DFT results

Q: What does r2SCAN give for Al$_3$InS$_6$ [Cm]?
A: The conduction-band effective mass is 0.56 m0.

Task: estimate the PBEsol result for AlN$_4$Sc$_3$ [Pmmm] ((100)-plane biaxial strain: -0.75%).
Answer: total energy per atom referenced to zero strain 2.049 meV atom⁻¹ and mean in-plane stress (negative in compression) -3.949 GPa

Q: What does PBEsol give for Ge$_5$Si$_3$ [R3m] (+2.25% uniaxial deformation along [0001], cell otherwise fixed)?
A: The mean nearest-neighbor separation is 2.421 Å, the minimum distance from Si to its nearest neighbors is 2.417 Å and the largest Si–ligand distance in the first coordination shell is 2.437 Å.

Task: estimate the PBE result for chalcopyrite silver indium diselenide [I-42d] (at p = 6 GPa).
Answer: volume 26 Å³ per atom
Measurements on AgInSe2 (I-42d) at ambient pressure find a volume of 27.00 Å³/atom (diffraction).